Computed values

r2SCAN+SOC run on Ca4Sb2S (space group I4/mmm) finished: volume per atom = 30.9 Å³ per atom
r2SCAN run on KMgBiI6 (space group P312), (0001)-plane biaxial strain: +1% finished: volume per atom = 44.7 Å³ per atom
PET-MAD-S 1.6 (machine-learned potential) run on ordered Ga0.5Al0.375In0.125As0.75Sb0.25 (space group Cm), ε_[100] = -1.2%, uniaxial finished: volume per atom = 24.9 Å³ per atom
PBEsol run on Zn3N2 (zinc nitride) (space group C2/m) finished: volume per atom = 10.8 Å³ per atom
PBEsol run on VPt4Ge3 (space group I4/mmm) finished: volume per atom = 15.2 Å³ per atom
PET-OMat-S (machine-learned potential) run on CrCo2Zn3 (space group Cmmm) finished: volume per atom = 12.8 Å³ per atom
r2SCAN run on brownmillerite Sr2Fe2O5 (space group Pbcm), ε_[010] = -0.8%, uniaxial finished: volume per atom = 13.4 Å³ per atom; vs lab value: unstrained Sr2Fe2O5 (Ima2): volume 13.57 Å³/atom (diffraction)
PBEsol run on Zr3Ta4C7 (space group R3m), -1.5% biaxial strain in the (0001) plane finished: volume per atom = 11.4 Å³ per atom
PET-OMAD-S (machine-learned potential) run on YGa (space group Cmcm), +1% uniaxial strain along [100] finished: volume per atom = 23.2 Å³ per atom; vs lab value: unstrained YGa (Cmcm): volume 23.79 Å³/atom (diffraction)
MACE-MPA-0 (machine-learned potential) run on Ti3Fe4 (space group I4/mmm) finished: volume per atom = 13.6 Å³ per atom
LDA run on La2Co2Ge (space group R-3m) finished: volume per atom = 22.8 Å³ per atom
HSE06 run on Ag2Se (silver selenide) (space group Cmcm) finished: volume per atom = 24.5 Å³ per atom; vs lab value: Ag2Se (P212121): volume 19.86 Å³/atom (290 K, diffraction)